Simulation summary

When lanthanum orthoferrite (LaFeO3) is calculated with r2SCAN+D4, the lattice parameter a is 5.563 angstrom, the b-axis length is 7.833 angstrom and the lattice parameter c is 5.535 angstrom. When it is measured, a = 5.565, b = 7.853, c = 5.555 Å (275 K, diffraction, on the paper's own axes).

When CdFe2O4 spinel ferrite is calculated with PBE (remark: in its own antiferromagnetic order), the net magnetic moment μ is 0.0 μB/atom.

When InVO4 (space group #63) is calculated with PBE+U, the shear modulus (isotropic average) is 40.3 GPa, the orientation-averaged Young's modulus is 103 GPa, the aggregate Poisson's ratio is 0.280, the c11 is 190 GPa, the c12 is 61.8 GPa and the c13 is 65.1 GPa.

We ran PBE0 on cubic ThO2 and found that its shear modulus (isotropic average) is 98.0 GPa, its orientation-averaged Young's modulus is 253 GPa, its aggregate Poisson's ratio is 0.293, its c11 is 384 GPa, its c12 is 115 GPa and its c13 is 115 GPa. In the lab, it shows a shear modulus of 100 GPa (fluorite), a Young's modulus of 250 GPa (298 K), a Poisson's ratio of 0.275 (ceramic, density 9.722 g/cm3), a C11 of 367 GPa (fluorite, single crystal, 300 K, ultrasonic pulse-echo) and a C12 of 106 GPa (fluorite, single crystal, 300 K, ultrasonic pulse-echo).

When Na3Li(SO4)2·6H2O (space group #161) is calculated with HSE06+D3, the theoretical direct gap Eg^dir is 7.26 eV.

When hydroxyl topaz (Al2SiO4(OH)2) (space group #62) is calculated with revTPSS, the formation enthalpy is -2.4 eV/atom.

When α-Li3N is calculated with r²SCAN, the lattice parameter a is 3.610 angstrom and the lattice parameter c is 3.856 angstrom. Measurements on it find a = 3.658, c = 3.882 Å (hexagonal).

We ran r2SCAN+D3 on Ag6Mo10O33 (space group #2) and found that its ion-clamped dielectric constant is 5.10.